{"formula": "Hf3As2S3", "sg": "P-62m", "case": "neutral missing arsenic atom, 24 atoms/cell", "xc": "DFT (PBEsol)", "density of states within about 0.4 eV of the Fermi energy [states/eV per atom]": 0.230}
{"formula": "aluminum indium gallium antimonide (AlInGa4Sb6)", "sg": "Cm", "xc": "DFT (PBE)", "E_form [eV atom⁻¹]": -0.15}
{"formula": "ZnSiCS", "case": "(11-20) film, about 8 Å thick (on the ordered crystal's own axes)", "xc": "HSE06@PBE", "electron affinity χ [eV]": 3.74}
{"formula": "(110) cubic Rb2Se surface", "case": "thickness t = 17.2 Å", "xc": "DFT (r2SCAN)", "electron affinity χ [eV]": 1.49}
{"formula": "SiSe2", "sg": "I-42d", "lab value": "SiSe2 (Ibam): volume = 28.25 Å³/atom (diffraction)", "xc": "DFT (PBE)", "atomic volume [Å^3/atom]": 27.4}
{"formula": "titanium chromium nitride (TiCrN2)", "sg": "P4/mmm", "xc": "PET-OMat-S (machine-learned potential)", "atomic volume [Å^3/atom]": 9.2}
{"formula": "W2MoGe3Si3", "sg": "Cm", "xc": "PET-MAD-S 1.6 (machine-learned potential)", "bulk modulus K [GPa]": 186}
{"formula": "(110) zinc-blende AlAs surface", "case": "thickness t = 6.0 Å", "lab value": "bulk AlAs (zincblende, F-43m): smallest direct gap = 3.14 eV (300 K, transmission)", "xc": "HSEsol", "theoretical direct gap E_g,dir [eV]": 1.183}
{"formula": "ThSbSe", "sg": "P4/nmm", "xc": "DFT (LDA)", "density of states within about 0.4 eV of the Fermi energy [states/eV per atom]": 0.590}
{"formula": "(110) intermetallic Ni2ZnGa surface", "sg": "P4/mmm", "case": "thickness t = 8.1 Å", "xc": "DFT (PBE)", "vacuum work function [eV]": 4.80}
{"formula": "Mg2GeSiO6", "sg": "R3", "case": "neutral silicon-on-germanium antisite defect, 40 atoms/cell", "xc": "DFT (PBE)", "mean radial displacement of the defect's first coordination shell (positive outward) [angstrom]": -0.088, "greatest distance moved by any host atom [angstrom]": 0.112}
{"formula": "(11-20) ordered InAs0.5Sb0.5 surface", "sg": "P3m1", "case": "thickness t = 8.9 Å", "lab value": "InAs0.5Sb0.5 (alloy, zinc blende, F-43m): band gap = 0.11 eV (film, 5 K, magneto-infrared transmission)", "xc": "rSCAN", "theoretical VBM–CBM gap [eV]": 1.25}
{"formula": "Ta4SeS", "sg": "P4mm", "case": "sheet, 2 layers", "xc": "DFT (PBEsol)", "density of states within about 0.2 eV of the Fermi energy [states/eV per atom]": 0.567}
{"formula": "chromium chloride (CrCl3)", "case": "ultrathin sheet", "xc": "WC", "E_vac − E_VBM [eV]": 6.49}
{"formula": "(111) intermetallic GdTl3 surface", "sg": "Pm-3m", "case": "thickness t = 5.5 Å", "xc": "DFT (PBEsol)", "magnetization M [μB/atom]": 1.90}
{"formula": "(10-10) wurtzite GaAs surface", "sg": "P63mc", "case": "thickness t = 13.7 Å", "lab value": "GaAs (F-43m): ionisation energy = 5.4 eV (clean surface prepared in UHV, approximate)", "xc": "DFT (PBE)", "E_vac − E_VBM [eV]": 4.83}
{"formula": "aluminum gallium arsenide (AlGa5As6)", "sg": "Cm", "case": "(010) facet, thickness t = 6.1 Å", "xc": "DFT (r2SCAN)", "electron affinity χ [eV]": 4.77}
{"formula": "GeSb2Te4", "case": "ultrathin sheet", "xc": "DFT (PBE)", "a [angstrom]": 4.258, "thickness between the outermost atoms [angstrom]": 11.12}
{"formula": "lithium tantalum oxide (LiTaO3)", "sg": "Cmcm", "case": "(010) facet, thickness t = 3.8 Å", "xc": "DFT (PBE)", "remark": "doubtful: it includes the strain energy of another functional's geometry", "γ_surf [J m-2]": 3.21}
{"formula": "ε-TaN", "sg": "P-62m", "lab value": "TaN (phase not stated): formation enthalpy = -58.2 kcal/mol (298 K)", "xc": "DFT (PBEsol)", "E_form [eV atom⁻¹]": -1.36}
{"formula": "intermetallic Nb2W3", "sg": "I4/mmm", "case": "neutral missing tungsten atom (next to 4 Nb and 4 W), 25-atom cell, W-rich growth conditions", "xc": "rev-vdW-DF2", "remark": "doubtful: it includes the strain energy of another functional's geometry", "ΔE_f [eV]": 3.73}
{"formula": "BeSiP2", "case": "(11-20)-oriented film, film thickness ~11 Å, plane indexed on the ordered lattice, Sb replacing the outermost P atoms", "xc": "DFT (PBEsol)", "mean NN distance [angstrom]": 2.172, "thickness between the outermost atoms [angstrom]": 10.53, "separation between a replacement atom and the closest atom in the rest of the thin film [angstrom]": 2.390}
{"formula": "W2MoSi6", "sg": "C222", "xc": "DFT (r2SCAN)", "remark": "doubtful: it includes the strain energy of another functional's geometry", "E_form [eV atom⁻¹]": -0.30}
{"formula": "platinum nickel germanide (PtNiGe2)", "sg": "Pmn21", "xc": "DFT (PBEsol)", "a [angstrom]": 3.615, "lattice constant b [angstrom]": 5.498, "c-axis length [angstrom]": 5.941, "density ρ [g/cm³]": 11.22, "mean NN distance [angstrom]": 2.418, "minimum atomic pair distance r_min [angstrom]": 2.408}
{"formula": "C54 TiSi2", "sg": "Fddd", "case": "(010) surface, 10.2 Å film", "xc": "DFT (PBE)", "density of states within about 0.2 eV of the Fermi energy [states/eV per atom]": 0.555}
{"formula": "Cu3SbSe4", "sg": "I-42m", "case": "(100) surface, 11.3 Å film", "xc": "DFT (r2SCAN)", "remark": "doubtful: the cell's symmetry or starting geometry may have kept it from a lower structure", "mean NN distance [angstrom]": 2.377, "film thickness (nucleus to nucleus) [angstrom]": 10.75, "minimum atomic pair distance r_min [angstrom]": 2.285}
{"formula": "platinum palladium germanide (PtPdGe2)", "sg": "P21", "case": "neutral platinum-on-palladium antisite defect, 32 atoms/cell", "xc": "DFT (PBEsol)", "mean radial displacement of the defect's first coordination shell (positive outward) [angstrom]": 0.007, "greatest distance moved by any host atom [angstrom]": 0.046}
{"formula": "shcherbinaite (V2O5)", "case": "(010) facet, thickness t = 17.5 Å", "xc": "DFT (r2SCAN)", "mean NN distance [angstrom]": 1.697, "film thickness (nucleus to nucleus) [angstrom]": 15.96, "minimum atomic pair distance r_min [angstrom]": 1.590}
{"formula": "SiGe4C7", "sg": "Cm", "xc": "PET-MAD-S 1.6 (machine-learned potential)", "E_form [eV atom⁻¹]": 0.83}
{"formula": "LiRuGa4", "sg": "P4/mmm", "case": "neutral Ga vacancy, 24-atom cell, from the pure elements", "xc": "DFT (PBE)", "ΔE_f [eV]": 1.26}
{"formula": "ordered AlAs0.5P0.5", "sg": "P-4m2", "case": "neutral arsenic-on-phosphorus antisite defect, 32 atoms/cell", "xc": "HSE06@PBE", "theoretical max. energy gap near E_F [eV]": 1.950, "theoretical occupied-unoccupied gap [eV]": 1.950}
{"formula": "Sc2BiSbSe4Te2", "sg": "Cm", "xc": "hybrid DFT (HSE06)", "theoretical VBM–CBM gap [eV]": 0.89}